Simulation summary

When Ni3In (P63/mmc) at ambient pressure is measured, the band gap is 0 eV (a metal, no gap).
Q: What does DFT-HSE06 give for D019 Ni3In (at 4 GPa)?
A: The calculated band gap is 0.00 eV.

Q: What does vdW-DF3-opt1 give for V5Te2 in I4/mmm?
A: The calculated band gap is 0.00 eV.

Q: What does r2SCAN0 give for C5H13N3O3 in #2 (+2% biaxial strain in the (001) plane)?
A: The calculated band gap is 6.80 eV.

Q: What does DFT-r2SCAN give for Co2AgCuAl6 in #156?
A: The calculated band gap is 0.00 eV.

Q: What does HSE06+D3(BJ) give for C10H6N2Se2 in #2?
A: The calculated band gap is 0.75 eV.

Q: What does DFT-HSE06 give for ordered GaP0.375Sb0.625 in #156 (on the lattice of Ga8As3Sb5)?
A: The calculated band gap is 0.00 eV.

Task: estimate the DFT-r2SCAN result for CrMoP2 in #187 (P-6m2 order with 12% unlike pairs).
Answer: calculated band gap 0.00 eV

As measured, unstrained BaIn2O4 (monoclinic, P21/c) has a band gap of 2.8 eV (powder, diffuse reflectance).
Task: estimate the r2SCAN+rVV10 result for BaIn2O4 in #166 (+5.4% shear strain between [1-100] and [11-20]).
Answer: calculated band gap 1.41 eV

In experiments on HgSe (F-43m), the band gap is 0.0 eV (zero-gap material).
Task: estimate the DFT-HSE06 result for NaCl-type mercuric selenide.
Answer: calculated band gap 0.00 eV

Task: estimate the DFT-PBEsol result for FeAgCu2 in #119.
Answer: calculated band gap 0.00 eV

Task: estimate the mBJ result for ordered Cd0.4Hg0.6S0.4Se0.6 in #8 (-3.6% biaxial strain in the (100) plane).
Answer: calculated band gap 0.80 eV

Task: estimate the GAM result for Ge7Se6Te in #12 (at 3 GPa).
Answer: calculated band gap 0.27 eV

Q: What does DFT-HSE06 give for Sn2ZrS4Te2 in #164 (-2.25% uniaxial strain along [11-20], other dimensions held)?
A: The calculated band gap is 0.00 eV.

Task: estimate the DFT-HSE06 result for Cd3MgSSe3 in P3m1.
Answer: calculated band gap 1.97 eV

Task: estimate the vdW-DF3-opt1 result for InAl3BAs5 in #8.
Answer: calculated band gap 0.67 eV

Task: estimate the HSE06+D3 result for C7H5P in #7 (at 1 GPa).
Answer: calculated band gap 3.49 eV

Task: estimate the vdW-DF-C09 result for ScGe2BiTe5 in #156 (-1% biaxial strain in the (0001) plane).
Answer: calculated band gap 0.67 eV

Task: estimate the DFT-HSE06 result for RbSnTe2 in #140.
Answer: calculated band gap 0.00 eV

Task: estimate the r2SCAN50 result for ordered CdSe0.5Te0.5 in #156.
Answer: calculated band gap 3.28 eV

Task: estimate the DD-r2SCANH result for PbCdF4 in #12 (on the lattice of PbCuF4).
Answer: calculated band gap 5.68 eV

Q: What does r2SCAN+rVV10 give for ScHSSe in #36 (+3% biaxial strain in the (010) plane, other dimensions held)?
A: The calculated band gap is 1.51 eV.

Q: What does GLLB-SC give for POF in #4 (remark: doubtful: the k-points may have missed a band edge, or a crossing of bands)?
A: The calculated band gap is 6.58 eV.

Q: What does optB88-vdW give for ordered CaSn0.5Ge0.5O3 in #87 (on the lattice of Ca2TiGeO6)?
A: The calculated band gap is 2.33 eV.

Task: estimate the DFT-HSE06 result for Sr2Au2Bi in #71.
Answer: calculated band gap 0.00 eV

Task: estimate the DFT-HSE06 result for Ba4Hf3S10 in #139.
Answer: calculated band gap 1.46 eV

Task: estimate the r2SCAN-L result for ordered Zr0.5Ti0.5PdCuAl in #115.
Answer: calculated band gap 0.00 eV

Q: What does DFT (LDA) give for BaSiP2O8 in C2/m (-1.6% biaxial strain in the (001) plane)?
A: The calculated band gap is 5.41 eV.

As measured, unstrained Mg2PN3 (Cmc21) has a band gap of 5.3 eV (powder, N K-edge X-ray emission and absorption spectroscopy).
Task: estimate the mTASK result for wurtzite-derived Mg2PN3 (+2.4% uniaxial strain along [010], other dimensions held).
Answer: calculated band gap 5.68 eV

Task: estimate the HISS result for Nb4Au3 in #191.
Answer: calculated band gap 0.00 eV

Q: What does HSE06+D3(BJ) give for C6H8N2O2 in #14?
A: The calculated band gap is 3.14 eV.

Q: What does DFT-PBEsol give for KIrO2 in #164?
A: The calculated band gap is 1.66 eV.

Task: estimate the HSE06+D3(BJ) result for NbSn2S3Te2Se in #8.
Answer: calculated band gap 0.00 eV